formula; symmetry; case; method; remark; result; measured
alpha-aluminium fluoride; -; -; r²SCAN; doubtful: two programs disagree under PBEsol; polycrystalline Poisson's ratio ν (Hill average) -0.005; -
MgTiCu₄; F-43m; -; r²SCAN-L; -; DOS near EF (about ±0.2 eV) 0.566 states/eV per atom; -
Ga₃AlSb₂PN; Pm; -; r²SCAN; -; formation enthalpy -0.26 eV atom⁻¹; -
In₂GaBi₃; I-4m2; lattice fixed to that of In₂GaSb₃; PBEsol; -; DOS near EF (about ±0.2 eV) 0.089 states/eV per atom; -
Rh₂CdIn₃; Fmmm; -; mBEEF; -; DOS near EF (about ±0.2 eV) 0.429 states/eV per atom; -
ScCu₂Al₃; P6/mmm; -; LDA; -; V/N 15.0 Å³/atom; -
Ga₅Sn; Cmmm; -; r²SCAN; -; V/N 19.6 Å³/atom; -
Ge₂Sn₇C; R3m; -; PBEsol; -; formation enthalpy 0.37 eV atom⁻¹; -
Zr2Rh2AsP; P-4m2; -; PBEsol; without LO-TO splitting; highest optical phonon frequency at Γ 282 1/cm; -
CaTiGa; P4/nmm; -; HSE12s+SOC; -; DOS near EF (about ±0.2 eV) 0.384 states/eV per atom; -
TaRuAgCu; Pmmm; -; PBEsol; -; V/N 14.6 Å³/atom; -
Sr₂HfO₄; Pbam; -; r²SCAN; -; lowest optical phonon frequency at Γ (imaginary shown as negative) 59.56 1/cm; -
K₂AgSb; Cmcm; -0.75% [100] uniaxial strain; r²SCAN; -; V/N 34.1 Å³/atom; unstrained K2AgSb (C2221): volume 33.97 Å³/atom (diffraction)
PbCd2S3; Imm2; -; N12; doubtful; harmonic mean of the directional hole effective masses 1.367 m_0; -
AlSCl; P2₁/m; -; HSE06+D3; -; V/N 25.8 Å³/atom; -
BaAl₂S₂Se₂; Cccm; -; AK13; -; harmonic mean of the directional hole effective masses 1.099 m_0; -